Computed values

- K2CN2 in C2/m: r2SCAN+rVV10 shear modulus G 15 GPa, Young's modulus (Y) 39 GPa
- Ba3WN4 in Pbca: r²SCAN shear modulus G 21 GPa, Young's modulus (Y) 56 GPa
- Ho5Ir2O12 in C2/m: r²SCAN shear modulus G 72 GPa, Young's modulus (Y) 190 GPa
- VRe2O9 in P4/ncc: r2SCAN+rVV10 shear modulus G 30 GPa, Young's modulus (Y) 70 GPa
- Ag3FeV2O8 in C2/c: r2SCAN+U shear modulus G 22 GPa, Young's modulus (Y) 61 GPa
- ThRu2Si2 in I4/mmm: r²SCAN shear modulus G 97 GPa, Young's modulus (Y) 245 GPa
- PbBi4Te7 in P-3m1: r2SCAN+rVV10 shear modulus G 19 GPa, Young's modulus (Y) 48 GPa
- Bi2Fe2Al2O9 in Pbam: r2SCAN+U shear modulus G 55 GPa, Young's modulus (Y) 141 GPa
- SrTe2 in I4/mcm: r2SCAN+U+rVV10 shear modulus G 23 GPa, Young's modulus (Y) 56 GPa
- Rb4H4Te2O10·10H2O in P-1: r2SCAN+rVV10 shear modulus G 11 GPa, Young's modulus (Y) 30 GPa
- CrB2 in R-3m: r²SCAN shear modulus G 251 GPa, Young's modulus (Y) 580 GPa; vs measured: CrB2 (P6/mmm): shear modulus 175 GPa (single crystal, 300 K, rectangular parallelepiped resonance), Young's modulus 540 GPa
- Sr3Fe3TaSi2O14 in P321: r2SCAN+U shear modulus G 37 GPa, Young's modulus (Y) 100 GPa